{"compound": "ordered Hf0.4Zr0.4Ti0.2N", "space_group": "I4mm, tetragonal", "system": "[001]–[110] shear strain: +3.6%", "method": "LDA", "N(E) within ~0.2 eV of E_F [states/eV per atom]": 0.350, "elastic strain energy [meV atom⁻¹]": 5.573, "shear stress σ_s [GPa]": 4.689}
{"compound": "Mo2RuCoSi2", "space_group": "Pmmm, orthorhombic", "system": "under biaxial strain of +2.4% in the (001) plane", "method": "GGA-PBE", "N(E) within ~0.2 eV of E_F [states/eV per atom]": 0.694, "elastic strain energy [meV atom⁻¹]": 15.37, "mean biaxial stress (tension positive) [GPa]": 6.468}
{"compound": "paraelectric lithium niobate", "space_group": "R-3c, rhombohedral", "method": "GGA-PBE", "lattice parameter a [Å]": 5.223, "c [Å]": 13.79, "density [g/cm^3]": 4.523, "average nearest-neighbor distance [Å]": 1.989, "smallest separation between any niobium atom and another atom [Å]": 1.996, "experiment": "a = 5.138, c = 13.499 Å (diffraction); LiNbO3 (trigonal 3m, R3c): density = 4.64 g/cm³ (single crystal)"}
{"compound": "CuAuO2", "space_group": "R-3m, rhombohedral", "method": "GGA-PBEsol", "density [g/cm^3]": 8.498, "average nearest-neighbor distance [Å]": 1.901, "lattice parameter a [Å]": 3.497, "c [Å]": 16.19}
{"compound": "WRu3", "space_group": "R-3m, rhombohedral", "method": "PET-OMAD-S (machine-learned potential)", "remark": "without LO-TO splitting", "highest phonon wavenumber at q = 0 (without LO–TO splitting) [cm^-1]": 230}
{"compound": "Al2BP3", "space_group": "P3m1", "system": "on the lattice of Ga2BP3", "method": "r²SCAN", "effective mass of electrons [m0]": 0.35}
{"compound": "YAgOTe", "space_group": "P3m1, trigonal", "method": "MACE-MPA-0 (machine-learned potential)", "remark": "doubtful: it relaxed to a cell whose proportions differ from the given one's by over 8%", "G_VRH [GPa]": 10.15, "Hill Young's modulus E_H [GPa]": 28.73, "c11 [GPa]": 84.12, "c12 [GPa]": 63.18, "c13 [GPa]": 41.14, "c33 [GPa]": 63.01}
{"compound": "ordered PbHf0.5Ti0.5O3", "space_group": "Fm-3m, cubic", "method": "RPBE", "calculated minimum direct energy gap [eV]": 2.618}
{"compound": "PtAu", "space_group": "P-6m2, hexagonal", "method": "GGA-PBEsol", "remark": "doubtful", "N(E) within ~0.2 eV of E_F [states/eV per atom]": 0.512}
{"compound": "HfMoSe4", "space_group": "P-3m1, trigonal", "system": "under biaxial strain of +1.5% in the (0001) plane", "method": "rev-vdW-DF2", "N(E) within ~0.4 eV of E_F [states/eV per atom]": 0.176}
{"compound": "HfTiMoS6", "system": "free-standing 2D crystal", "method": "GGA-PBEsol", "magnetic moment per atom [μB per atom]": 0.1}
{"compound": "Ga3AlN4", "space_group": "Cm", "method": "LDA", "lattice parameter a [Å]": 11.56, "cell parameter along the b axis [Å]": 3.140, "c [Å]": 5.435, "density [g/cm^3]": 5.569, "average nearest-neighbor distance [Å]": 1.906, "β angle of the conventional unit cell [°]": 118.0}
{"compound": "RuAl2", "space_group": "I4/mmm, tetragonal", "system": "+1% biaxial strain parallel to (001), zero out-of-plane strain", "method": "GGA-PBE", "remark": "without LO-TO splitting", "highest phonon wavenumber at q = 0 (without LO–TO splitting) [cm^-1]": 432}
{"compound": "Li2ZnOSe", "space_group": "P4/mmm, tetragonal", "system": "ε = +2.4% along [100], all other strain components zero", "method": "PBE+U", "calculated bandgap [eV]": 0.2}
{"compound": "Mo2ReS5Se", "system": "free-standing 2D crystal", "method": "GGA-PBEsol", "remark": "doubtful", "work function [eV]": 4.4}
{"compound": "LiZr2S4", "space_group": "C2/m, monoclinic", "method": "r²SCAN", "calculated bandgap [eV]": 0.0}
{"compound": "W2CoNiSi2", "space_group": "R-3m, rhombohedral", "method": "AM05", "N(E) within ~0.2 eV of E_F [states/eV per atom]": 0.637, "near-E_F spin polarization [%]": 5.97, "maximum local spin moment [Bohr magnetons]": 0.730}
{"compound": "Pb5HgS6", "space_group": "P-6m2, hexagonal", "method": "GLLB-SC", "effective mass of electrons [m0]": 0.42}
{"compound": "ordered AlP0.25Sb0.75", "space_group": "Pmm2, orthorhombic", "system": "under biaxial strain of +2% in the (001) plane", "method": "PBE+D3", "average volume per atom [Å3/atom]": 28}
{"compound": "PbSe2O5", "space_group": "P21/c", "system": "-1% uniaxial strain along [010]", "method": "r²SCAN", "average volume per atom [Å3/atom]": 16, "experiment": "unstrained PbSe2O5 (P21/c): volume = 15.58 Å³/atom (295 K, diffraction)"}
{"compound": "PbZnSeTe", "space_group": "R3m", "method": "GGA-PBE", "density [g/cm^3]": 6.711, "average nearest-neighbor distance [Å]": 2.780, "lattice parameter a [Å]": 4.291, "⟨d⟩ from the Zn site to its 6 NNs [Å]": 3.000}
{"compound": "Hf4PtMg", "space_group": "C2/m, monoclinic", "method": "r²SCAN", "density [g/cm^3]": 12.81, "average nearest-neighbor distance [Å]": 2.914, "lattice parameter a [Å]": 11.63, "cell parameter along the b axis [Å]": 3.311, "c [Å]": 6.515, "β angle of the conventional unit cell [°]": 105.4}
{"compound": "manganese telluride", "space_group": "R-3m, rhombohedral", "method": "GGA-PBEsol", "remark": "doubtful", "ΔH_f [eV/atom]": 0.0, "experiment": "MnTe (P63/mmc): formation enthalpy = -111.3 kJ/mol (powder, 298 K, calorimetry)"}
{"compound": "PbHgSSe", "space_group": "P4/mmm, tetragonal", "method": "MACE-MPA-0 (machine-learned potential)", "G_VRH [GPa]": 19.51, "Hill Young's modulus E_H [GPa]": 50.90, "c11 [GPa]": 78.88, "c12 [GPa]": 40.27, "c13 [GPa]": 24.48, "c33 [GPa]": 61.46}
{"compound": "HfSn2GeO8", "space_group": "Cmm2, orthorhombic", "system": "ε = +3% along [100], all other strain components zero", "method": "LDA", "calculated bandgap [eV]": 1.6}
{"compound": "BaPbZr2O6", "space_group": "I-42m", "method": "MACE-MPA-0 (machine-learned potential)", "lowest Γ-point phonon frequency excluding acoustic modes (imaginary reported as negative) [cm^-1]": -67.79}
{"compound": "ZrSSe", "space_group": "P21/m, monoclinic", "method": "PBE+D3(BJ)", "ΔH_f [eV/atom]": -1.5}
{"compound": "CoNiSi4", "space_group": "P4/mmm, tetragonal", "system": "under biaxial strain of -1.5% in the (001) plane", "method": "GGA-PBEsol", "average volume per atom [Å3/atom]": 12}
{"compound": "Cs2TlGaF6", "space_group": "Fm-3m", "method": "PET-OMAD-S (machine-learned potential)", "bulk modulus K [GPa]": 42}
{"compound": "ordered GeS0.5Te0.5", "space_group": "Cm, monoclinic", "system": "at 8 GPa", "method": "r²SCAN", "average volume per atom [Å3/atom]": 21}
{"compound": "yttrium oxytungstate", "space_group": "Cmce, orthorhombic", "method": "GGA-PBE", "remark": "doubtful: it includes the strain energy of another functional's geometry", "ΔH_f [eV/atom]": -2.9, "experiment": "Y2WO6 (P2/c): formation enthalpy = -2929 kJ/mol, or -3.373 eV/atom"}
{"compound": "Mg3Sn", "space_group": "Pm-3m", "method": "GGA-PBEsol", "average volume per atom [Å3/atom]": 22}